{"formula": "Bi4MgTe7", "sg": "P-3m1", "xc": "the study of doping limits (r²SCAN+rVV10, against HSE06's band edges)", "n-type doping limit below the conduction-band bottom [eV]": 0.30, "p-type doping limit above the valence-band top [eV]": 0.31}
{"formula": "FeCo6Al5", "sg": "Cmmm, No. 65", "case": "(131) surface plane", "xc": "DFT (r2SCAN)", "surface energy [J/m2]": 2.55}
{"formula": "Sc2MgO", "sg": "P63/mmc, No. 194", "case": "(10-13) surface plane", "xc": "r²SCAN+rVV10", "work function [eV]": 3.53}
{"formula": "Ca3BN3", "sg": "P4/mmm, No. 123", "xc": "r²SCAN+rVV10", "density [g/cm³]": 2.85, "energy above competing phases [meV/atom]": -61, "cohesive energy [eV/atom]": 5.22}
{"formula": "ordered Mg0.5Zn0.5Ag", "sg": "Fm-3m, No. 225", "xc": "r²SCAN+rVV10", "energy of formation [eV/atom]": -0.13}
{"formula": "hcp Mg", "sg": "P63/mmc", "xc": "DFT (r2SCAN)", "volume [Å³/atom]": 22.6, "experiment": "volume = 23.24 Å³/atom (diffraction)"}
{"formula": "Sc3Hf2Si4", "sg": "P41212", "xc": "DFT (r2SCAN)", "net moment [μB/atom]": 0.00}
{"formula": "Ho4Ni3Zn", "sg": "Pmm2, No. 25", "xc": "DFT (r2SCAN)", "remark": "4f levels left out", "calculated band gap [eV]": 0.00}
{"formula": "CuMg2GaS4", "sg": "Pmn21", "xc": "r²SCAN+rVV10", "bulk modulus [GPa]": 72}
{"formula": "AgSbSe", "sg": "Pnma, No. 62", "case": "H_{i} defect", "xc": "the study of a defect in DD-RSH-CAM (in r²SCAN+rVV10's lattice)", "formation energy of interstitial H⁺ at the valence-band top, from H2 gas, by DD-RSH-CAM [eV]": 1.38}
{"formula": "hexagonal C40 titanium disilicide", "case": "(11-20) surface plane", "xc": "DFT (r2SCAN)", "surface energy [J/m2]": 1.86}
{"formula": "CuHgInTe3", "sg": "C2221, No. 20", "xc": "the study of doping limits (r²SCAN+rVV10, against HSE06's band edges)", "p-type doping limit above the valence-band top [eV]": -0.04, "n-type doping limit below the conduction-band bottom [eV]": 0.20, "lower doping limit [eV]": -0.04}
{"formula": "Pb2TmSbO6", "sg": "R-3, No. 148", "xc": "hybrid DFT (HSE06)", "remark": "4f levels left out", "calculated least direct gap [eV]": 4.02, "calculated band gap with spin-orbit coupling [eV]": 3.77}
{"formula": "ScMn6GaGe5", "sg": "P-6m2", "xc": "DFT (r2SCAN)", "largest atomic moment [μB]": 2.54, "magnetisation [T]": 0.00, "size of the spin polarisation at Fermi level [%]": 0.00, "lead of parallel spins over the best other order [meV per magnetic atom]": -10}
{"formula": "K2S2 (dipotassium disulfide)", "sg": "P-62m, No. 189", "xc": "r²SCAN+rVV10", "energy of formation [eV/atom]": -1.12, "experiment": "formation enthalpy = -432.2 kJ/mol, or -1.12 eV/atom (298 K)"}
{"formula": "mullite-type Bi2Fe4O9", "case": "(100) surface plane", "xc": "r²SCAN+U", "remark": "with the H2O split", "adsorption energy of H2O on a metal or metalloid ion [eV]": -1.17, "adsorption energy of H2O on a metal or metalloid ion less that of NH3 [eV]": -0.42}